Calculated properties

When FeB-type LaSi (space group Pnma) is calculated with PBE0, the net magnetic moment is 0.0 μB/atom.

We ran LAK on Ba₂O₁₈Te₃V₄ (space group C2/c, monoclinic) and found that its volume is 16 Å³/atom. In the lab, it shows a volume of 15.09 Å³/atom (293 K, diffraction).

When Ba₅O₁₅Ta₄ (space group P3̄m1, trigonal) (at the r²SCAN equilibrium geometry) is calculated with DD-r2SCANH with spin-orbit coupling, the calculated band gap is 5.3 eV. When it is measured, the band gap is 3.9 eV (layered perovskite type, powder).

When O₇Sn₂Ta₂ (space group Fd3̄m, cubic) is calculated with r2SCAN+rVV10, the cohesive energy is 6.37 eV per atom.

When α-Na₃PS₄ is calculated with vdW-DF-cx (remark: without LO-TO splitting), the highest zone-center phonon frequency is 541 cm-1. Experimentally, it has a highest zone-centre phonon of 570 cm⁻¹ (powder, 100 K, Raman).

We ran B3LYP on CoZr₂ (space group I4/mcm, tetragonal) and found that its volume is 20 Å³/atom. In experiments on CoZr2 (I4/mcm), the volume is 18.62 Å³/atom (diffraction).

We ran optB88-vdW on HoIr (space group Pm3̄m, cubic) and found that its formation energy is -1.0 eV/atom. In experiments on it, the formation enthalpy is -161 kJ/mol, or -0.836 eV/atom (298 K, high temperature calorimetry).

We ran RPBE on C₂SiTi₃ MAX phase and found that its elastic constant C33 is 336 GPa, its elastic constant C44 is 142 GPa and its elastic constant C66 is 132 GPa.

When EuO₄V (space group I4₁/amd, tetragonal) (at the r²SCAN equilibrium geometry) is calculated with r2SCANh, the calculated least direct gap is 2.25 eV.

We ran r2SCAN+rVV10 on iseite (Mn₂Mo₃O₈) and found that its volume is 11 Å³/atom. As measured, it has a volume of 11.48 Å³/atom (293 K, diffraction).

When MoPt2-type Pt₂V (space group Immm, orthorhombic) is calculated with rev-vdW-DF2, the spin moment of V is 0.00 μB.

When Th3N4 (space group R-3m) is calculated with revTPSS, the formation energy is -1.6 eV/atom. In the lab, it shows a formation enthalpy of -1315 kJ/mol (298.15 K, National Bureau of Standards evaluation of thermochemical measurements).